First-principles data

With r2SCAN, we obtain for the (010) surface of LaIrIn2 [Cmcm] (5.1 Å film) a density of electronic states g(E) within roughly 0.2 eV on either side of the Fermi level of 0.879 states/eV per atom.
With HSE06, we obtain for the (110) surface of CaSc2Pt3 [P4/mmm] (9.2 Å film) (remark: doubtful) a density of electronic states g(E) within roughly 0.2 eV on either side of the Fermi level of 0.409 states/eV per atom.
Calculations on a (100) slab of Mg2Ir3Zn6 (≈9-Å-thick layer, indices in the ordered crystal's lattice basis) with LDA yield a density of electronic states g(E) within roughly 0.2 eV on either side of the Fermi level of 0.458 states/eV per atom.
Calculations on a (11-20)-oriented CoPdGe2Si2 surface [R3m, No. 160] (7.9-Å-thick slab) with r2SCAN yield a density of electronic states g(E) within roughly 0.2 eV on either side of the Fermi level of 0.433 states/eV per atom.
Calculations on ScGeTe [P4/nmm] with v2-sregTM yield a density of electronic states g(E) within roughly 0.2 eV on either side of the Fermi level of 0.464 states/eV per atom.
With r2SCAN, we obtain for a (110) slab of Sc2RuSn (≈9-Å-thick layer, indices in the ordered crystal's lattice basis) a density of electronic states g(E) within roughly 0.2 eV on either side of the Fermi level of 0.749 states/eV per atom.
Calculations on a (001)-oriented Ni4InSn6 surface [I-42m, No. 121] (9.4-Å-thick slab) with HSE06 yield a density of electronic states g(E) within roughly 0.2 eV on either side of the Fermi level of 0.453 states/eV per atom.
With r2SCAN, we obtain for a (10-11)-oriented Ag2Al3 surface [R-3m, No. 166] (5.1-Å-thick slab) a density of electronic states g(E) within roughly 0.2 eV on either side of the Fermi level of 0.265 states/eV per atom.
With PBEsol, we obtain for the (11-20) surface of Ge3Si6C [R3m] (7.5 Å film) (remark: doubtful: the cells may differ in a second way, such as a distortion that only some of them made, so their differences needn't come from the stated change) a density of electronic states g(E) within roughly 0.2 eV on either side of the Fermi level of 0.245 states/eV per atom.
With r²SCAN+rVV10, we obtain for a (11-20)-oriented CoPt2Ni4 surface [R3m, No. 160] (5.2-Å-thick slab) a density of electronic states g(E) within roughly 0.2 eV on either side of the Fermi level of 0.801 states/eV per atom, a spin polarization near E_F of -53.02 % and a highest spin moment of any atom of 2.161 μ_B.
Calculations on a (101) slab of CaCu4Zn4 (thickness: approx. 11 Å, indexing: ordered cell, substitution: Li for outermost Cu) with PBEsol yield a density of electronic states g(E) within roughly 0.2 eV on either side of the Fermi level of 0.459 states/eV per atom.
Calculations on VMoRu [P4/nmm, No. 129] with PBEsol yield a density of electronic states g(E) within roughly 0.2 eV on either side of the Fermi level of 0.732 states/eV per atom, a G_H of 109.2 GPa, a Hill-averaged Young's modulus of 287.5 GPa, a C11 of 444.8 GPa, a C12 of 163.8 GPa and a C13 of 183.6 GPa.
With MS-B86bl, we obtain for a (11-20)-oriented CrIr2Pd surface [R-3m, No. 166] (8.0-Å-thick slab) a density of electronic states g(E) within roughly 0.2 eV on either side of the Fermi level of 0.942 states/eV per atom.
Calculations on a (001)-oriented Au4Cu2Zn3 surface [C2/m, No. 12] (11.8-Å-thick slab) with BEEF-vdW (remark: doubtful: the k-mesh, or the interpolation on it, may be too coarse) yield a density of electronic states g(E) within roughly 0.2 eV on either side of the Fermi level of 0.260 states/eV per atom.
With HSE06, we obtain for a (001) slab of Co3PtNi2 (around 10 angstroms thick, outermost cobalt swapped out for iron) (remark: doubtful: the run may have ended in a false, metastable or unconverged electronic or spin state) a density of electronic states g(E) within roughly 0.2 eV on either side of the Fermi level of 0.284 states/eV per atom, a spin polarization near E_F of -25.13 % and a highest spin moment of any atom of 3.441 μ_B.
Calculations on a (100)-oriented Cr2NiB2 surface [Immm, No. 71] (10.6-Å-thick slab) with r2SCAN yield a density of electronic states g(E) within roughly 0.2 eV on either side of the Fermi level of 0.696 states/eV per atom.
With PBEsol, we obtain for a (010) slab of Ba3Cu2O5 (thickness: approx. 8 Å, indexing: ordered cell, substitution: Pb for outermost Ba) a density of electronic states g(E) within roughly 0.2 eV on either side of the Fermi level of 0.456 states/eV per atom, a spin polarization near E_F of -52.26 % and a highest spin moment of any atom of 0.258 μ_B.
With r2SCAN, we obtain for the (100) surface of Pt3Au2Cu4 [C2/m] (16.0 Å film) a density of electronic states g(E) within roughly 0.2 eV on either side of the Fermi level of 0.455 states/eV per atom.
Calculations on a (10-10)-oriented Hf3AuCu2Zn3 surface [P-62m, No. 189] (6.0-Å-thick slab) with LDA yield a density of electronic states g(E) within roughly 0.2 eV on either side of the Fermi level of 1.240 states/eV per atom.
With r2SCAN, we obtain for a (10-10)-oriented LaPd2Ga surface [R-3m, No. 166] (7.6-Å-thick slab) a density of electronic states g(E) within roughly 0.2 eV on either side of the Fermi level of 0.616 states/eV per atom.
Calculations on L12 Fe3Pt [Pm-3m] with LDA yield a density of electronic states g(E) within roughly 0.2 eV on either side of the Fermi level of 1.236 states/eV per atom, an average band velocity magnitude at E_F of 2.804 10⁵ m/s, a spin polarization near E_F of -47.82 % and a highest spin moment of any atom of 2.569 μ_B. In the lab, it shows an ordered moment of 2.7 μB (for Fe).
With PBEsol, we obtain for a (10-10)-oriented Rh2In2Sn surface [P-3m1, No. 164] (3.8-Å-thick slab) (remark: doubtful) a density of electronic states g(E) within roughly 0.2 eV on either side of the Fermi level of 0.715 states/eV per atom.
With TM, we obtain for the (100) surface of Ca2Rh [I4/mcm] (10.4 Å film) a density of electronic states g(E) within roughly 0.2 eV on either side of the Fermi level of 0.558 states/eV per atom.
With PBEsol, we obtain for a (001)-oriented Pt3Sn4 surface [C2/m, No. 12] (10.8-Å-thick slab) a density of electronic states g(E) within roughly 0.2 eV on either side of the Fermi level of 0.519 states/eV per atom.